First-principles data

Cu<sub>4</sub>BaNaKO<sub>8</sub> in Pmmn, No. 59 by r2SCAN+U → volume per atom 15.5 Å³ per atom
W<sub>3</sub>Zn<sub>3</sub>O<sub>8</sub> in P6<sub>3</sub>mc, No. 186 by r2SCAN meta-GGA → theoretical bandgap energy 1.34 eV
La2AgCuO2Se2 in Pccm by HSE06 hybrid DFT → theoretical smallest valence-to-conduction band separation at the same k-point 2.30 eV, theoretical E<sub>g</sub> (with SOC) 2.20 eV, ρ 6.91 g/cc, energy relative to competing phases 10 meV atom⁻¹
zinc-blende ScP by r2SCAN+rVV10 → formation energy from the elements -1.13 eV/atom; vs measured: ScP (Fm-3m): formation enthalpy -343 kJ/mol (298 K, Knudsen effusion at 1767-2209 K)
Hg<sub>3</sub>AsS<sub>4</sub>Cl in P6<sub>3</sub>mc, No. 186 by r2SCAN+rVV10 → bulk elastic modulus 36 GPa
Mn5O8 in P4332 by r2SCAN+U → bulk elastic modulus 147 GPa
LaMoO3 in Pnma by r2SCAN+U → maximum on-site magnetic moment 1.67 Bohr magnetons, μ_0M_s 0.00 T, energy change from FM to the most stable non-FM ordering -89 meV per magnetic atom
Al<sub>3</sub>Pt<sub>17</sub>Fe<sub>10</sub> in P-1, No. 2 by r2SCAN meta-GGA → maximum on-site magnetic moment 3.32 Bohr magnetons, μ_0M_s 0.98 T, Fermi-level spin polarization magnitude 44 %, energy change from FM to the most stable non-FM ordering 21.1 meV per magnetic atom
V<sub>2</sub>Cr<sub>2</sub>Tl<sub>3</sub>RbCl<sub>12</sub> in Pm, No. 6 by r2SCAN meta-GGA (remark: the magnetic order is undecided) → maximum on-site magnetic moment 3.36 Bohr magnetons, μ_0M_s 0.00 T, energy change from FM to the most stable non-FM ordering -87 meV per magnetic atom
AlGa<sub>3</sub>Sr<sub>4</sub>Li<sub>4</sub>N<sub>8</sub> in Pm, No. 6 by r2SCAN+U, at the ground state's structure → estimated depth of the Ce³⁺ 5d level below the conduction band edge 0.55 eV
GaHf<sub>5</sub>Ge<sub>3</sub> (0001) surface in P6<sub>3</sub>/mcm, No. 193 by r2SCAN meta-GGA → surface energy γ 1.74 J/m2
BiGeSe<sub>2</sub>I (10-1) surface in C2/m, No. 12 by r2SCAN+D4 → surface energy γ 0.26 J/m2